Computed values

Within r²SCAN+rVV10, an Ag1 Cd2 In1 Se4(110) slab (I-42m) (terminated by Cd2Se2 over AgInSe2, from the bulk band edges) is found to have an ionization energy of 5.83 eV.
The (101) surface of SrMgGe (Pnma) (ending in SrGe over Sr, from the bulk band edges) was studied in HSE06, where its ionization energy equals 2.61 eV.
Within r²SCAN+rVV10, the (100) surface of α-SnSe (Pnma) (ending in Sn over Se, from the bulk band edges) is found to have an ionization energy of 4.63 eV. As measured, it has an ionisation energy of 4.92 eV (orthorhombic (GeS-type, Pnma), (100) face, XPS secondary cut-off).
a Cu2 S3 Ti1(40-1) slab (C2/m) (terminated by CuS over S, from the bulk band edges) was studied in HSE06, where its ionization energy equals 5.70 eV.
The (001) surface of MgZnSi2P4 (I-4) (ending in half a plane of P over ZnSi, from the bulk band edges) was studied in r2SCAN, where its ionization energy equals 6.06 eV.
Within r2SCAN, a Ca2 O4 Ru1(010) slab (Pbca) (terminated by O over Ca, from the bulk band edges) is found to have an ionization energy of 4.38 eV.
a defect chalcopyrite CdGa2Se4(100) slab (I-4) (terminated by Se over Se and CdGa2, from the bulk band edges) was studied in r²SCAN+rVV10, where its ionization energy equals 6.78 eV.
a rhombohedral Al4C3(10-11) slab (terminated by Al over C, Al and C, from the bulk band edges) was studied in r2SCAN, where its ionization energy equals 4.40 eV.
a Ge1 O4 Zr1(100) slab (I4_1/amd) (terminated by O over ZrGeO2, from the bulk band edges) was studied in r2SCAN, where its ionization energy equals 8.13 eV.
an Ag1 Al5 Se8(100) slab (P-42m) (terminated by a half-occupied layer of AgAl2 over 2 Se, from the bulk band edges) was studied in HSE06, where its ionization energy equals 6.36 eV.
Within r²SCAN+rVV10, the (001) surface of AgGaGeSe4 (I-4) (ending in Ge over 2 Se, from the bulk band edges) is found to have an ionization energy of 5.71 eV.
Within HSE06, an In1 Na1 O2(10-14) slab (R-3m) (terminated by O over NaIn, from the bulk band edges) is found to have an ionization energy of 6.12 eV.